DFT results

When Si₃TiV₄ (I4/mcm, #140) is calculated with r2SCAN with spin–orbit coupling, the magnetic anisotropy constant is 0.16 MJ/m³ and the magnetic anisotropy energy is 0.027 meV per magnetic atom. When AsLiO₃ (C2/c, #15) (at T = 300 K) is calculated with DFT (r2SCAN), the frequency below which heat is carried in 100 nm grains (90%) is 473 cm-1. When Bi₂GeO₅(100) with a SrBi₂Ta₂O₉(100) overlayer is calculated with r2SCAN+rVV10 with HSE06 band edges (remark: this method missed its lab check), the conduction offset (film less substrate) is 0.24 eV. We ran DFT (r2SCAN) on a neutral missing Sb atom in bytízite (Cu₃SbSe₃) (Sb-rich limit) and found that its unrelaxed formation energy is 1.07 eV. We ran hybrid DFT (HSE06) on an As-on-Si substitution in 4H-CSi (P6₃mc, #186) (on the 2a site, fractional coordinates 0, 0, 0) (remark: further charges may be stable) and found that its transition level above valence band (+1/0) is 3.09 eV. Experiment gives CSi (4H, P63mc) a defect level below the conduction band of 66.8 meV (for As, donor, hexagonal site). When Mg8Ir4B (Fd-3m) is calculated with DFT (r2SCAN), the field gradient Vzz (Ir) is -10.9 ×10²¹ V/m², the field gradient's asymmetry (Ir) is 0.00, the quadrupole coupling size (Ir) is 214 MHz and the highest NQR line (Ir) is 107 MHz. When IrSn (P6/mmm, #191) is calculated with DFT (r2SCAN), the field gradient Vzz (Ir) is 17.9 ×10²¹ V/m², the field gradient's asymmetry (Ir) is 0.85, the quadrupole coupling size (Ir) is 354 MHz and the highest NQR line (Ir) is 197 MHz. When FeIn₃Rh₄ (P4/mmm, #123) is calculated with r2SCAN with spin–orbit coupling, the orbital moments (spins along c, Fe) is 0.063 μB and the orbital moments (spins along a, Fe) is 0.052 μB. When the 197Au Mössbauer spectrum of AgAuCl₆ (C2/m, #12) is calculated with r2SCAN+rVV10, the quadrupole splitting (Au) is 0.25 mm/s, the field gradient Vzz (Au) is 2.23 ×10²¹ V/m² and the field gradient's asymmetry (Au) is 0.55. We ran r2SCAN+rVV10 with HSE06 band edges on MoSe₂/BiTeBr bilayer (remark: unreliable, as it has next to no gap; this method failed a lab check: barrier for holes) and found that its hole barrier from the lower sheet into the upper is -1.249 eV. When AuI₃Li (P1̄, #2) is calculated with r2SCAN+rVV10, the quadrupole coupling size (Au) is 427 MHz and the highest NQR line (Au) is 214 MHz. When V5WAl2 (P-4m2) is calculated with r2SCAN with spin–orbit coupling, the orbital moments (spins along c, W) is 0.004 μB and the orbital moments (spins along a, W) is 0.000 μB. We ran r2SCAN+rVV10 with HSE06 band edges on P63/mmc MoTe2(0001) on Pnma SnS(100) (remark: this method missed its lab check) and found that its conduction offset (film less substrate) is -0.33 eV. We ran DFT (r2SCAN) on the 193Ir Mössbauer spectrum of Ir₃Zr₇ (P6₃mc, #186) and found that its quadrupole splitting (Ir) is 6.39 mm/s, its field gradient Vzz (Ir) is 41.0 ×10²¹ V/m² and its field gradient's asymmetry (Ir) is 0.25. When a Nb-on-Zr substitution in F₆SnZr (P2/c, #13) (in the growth limit that most favours this defect) is calculated with r2SCAN+rVV10 with HSE06 band edges, the formation energy with Fermi level at valence band top (charge +1) is -2.36 eV, the formation energy with Fermi level at valence band top (charge 0) is 0.38 eV and the formation energy with Fermi level at valence band top (charge -1) is 4.36 eV. When MoO₃-II is calculated with r2SCAN+rVV10, the widest phonon gap is 16 cm-1. We ran hybrid DFT (HSE06) on a H interstitial defect in ordered WSe₀.₅S₁.₅ (Pm, #6) and found that its transition level above valence band (+1/0) is 1.16 eV, its transition level below conduction band (+1/0) is 0.38 eV, its transition level above valence band (0/-1) is 1.30 eV and its transition level below conduction band (0/-1) is 0.24 eV. We ran DFT (r2SCAN) on B₂S₂Se (I4₁md, #109) and found that its electron polaron mass is 0.57 m_e. When C2/c Ta2O5(100) on R3c BiAlO3(11-20) is calculated with r2SCAN+rVV10 with HSE06 band edges (remark: this method missed its lab check), the conduction offset (film less substrate) is 0.58 eV. When the 197Au Mössbauer spectrum of AlAuNb₂ (I4/mmm, #139) is calculated with DFT (r2SCAN), the quadrupole splitting (Au) is -2.46 mm/s, the field gradient Vzz (Au) is -23.2 ×10²¹ V/m² and the field gradient's asymmetry (Au) is 0.00. When the 197Au Mössbauer spectrum of AgAuMg₃ (C2/m, #12) is calculated with DFT (r2SCAN), the quadrupole splitting (Au) is 0.23 mm/s, the field gradient Vzz (Au) is 2.13 ×10²¹ V/m² and the field gradient's asymmetry (Au) is 0.41. When Co₂Fe₆NiY₃ (R3̄m, #166) is calculated with r2SCAN with spin–orbit coupling, the magnetic anisotropy constant is 0.50 MJ/m³, the magnetic anisotropy energy is 0.065 meV per magnetic atom, the magnetic anisotropy field is 1.1 T, the magnetic hardness parameter is 0.72 and the bound on the energy product is 241 kJ/m³. We ran r2SCAN with spin–orbit coupling on LaNi₄Pt (Cmmm, #65) and found that its orbital moments (spins along a, La) is -0.008 μB and its orbital moments (spins along c, La) is -0.008 μB. When electrons in laurionite-type HIOPb is calculated with r2SCAN with spin–orbit coupling, the Seebeck coefficient at 300 K (doping 1e+19 per cm³) is -386 μV/K. When AgAu₂Sr₃ (Cmmm, #65) is calculated with DFT (r2SCAN), the field gradient Vzz (Au) is -1.74 ×10²¹ V/m², the field gradient's asymmetry (Au) is 0.17, the quadrupole coupling size (Au) is 23.1 MHz and the highest NQR line (Au) is 11.6 MHz. We ran r2SCAN with HSE06 band edges on a native K interstitial in Ruddlesden-Popper F₇K₃Zn₂ (in the growth limit that most favours this defect) and found that its formation energy with Fermi level at valence band top (charge +1) is -2.39 eV. When BFKO₄P (Cc, #9) is calculated with DFT (r2SCAN), the rms displacement along one axis at 298 K (K) is 0.131 Å, the rms displacement along one axis at 298 K (B) is 0.089 Å, the rms displacement along one axis at 298 K (P) is 0.083 Å, the rms displacement along one axis at 298 K (O) is 0.105 Å and the rms displacement along one axis at 298 K (F) is 0.122 Å. When GaTe/BiTeI bilayer is calculated with r2SCAN+rVV10 with HSE06 band edges (remark: this method failed a lab check: barrier for holes), the hole barrier from the lower sheet into the upper is -0.640 eV. We ran r2SCAN with HSE06 band edges on a vanadium-on-Te substitution in tetragonal O₃PbTe (in the growth limit that most favours this defect) (remark: further charges may be stable) and found that its formation energy with Fermi level in mid gap is 0.44 eV. We ran DFT (r2SCAN) on LaMnNiP₂ (I4̄m2, #119) and found that its Curie Weiss temperature is 91 K. We ran r2SCAN+U on monoclinic OTi and found that its volume is 11.1 Å³ per atom. In the lab, it shows a volume of 10.80 Å³/atom (diffraction). When F on the N site in FNSr₂ (Fd3̄m, #227) (in the growth limit that most favours this defect) is calculated with r2SCAN with HSE06 band edges (remark: further charges may be stable), the formation energy with Fermi level in mid gap is -0.09 eV.